compound, symmetry, case, functional, result, experiment
3R-MoS2, #160, uniaxial strain ε = +3% along [0001], r2SCAN+D3(BJ), "lowest optical phonon frequency at Γ (imaginary shown as negative) 287.3 1/cm; orientation-averaged phonon thermal conductivity at 300 K 68.96 W m-1 K-1; lattice contribution to the thermal conductivity normal to the c axis at 300 K 102.5 W m-1 K-1; isotopically pure lattice thermal conductivity κ_pure at 300 K, averaged over x, y and z 81.11 W m-1 K-1", "unstrained MoS2 (P63/mmc): thermal conductivity 52 W/(m K) (298 K, few-layer), thermal conductivity 105 W/(m K) (in the basal plane, 295 K, beam-offset time-domain thermoreflectance)"
Hg3SSeTe, #8, same cell size and shape as Cd3SSeTe, r2SCAN, lowest optical phonon frequency at Γ (imaginary shown as negative) 14.80 1/cm, -
hexagonal close-packed Ti, -, uniaxial strain ε = -1% along [11-20], LDA, lowest optical phonon frequency at Γ (imaginary shown as negative) 98.36 1/cm, -
Zn3Se2Te, #44, -, Stillinger-Weber (force field), lowest optical phonon frequency at Γ (imaginary shown as negative) 89.88 1/cm, -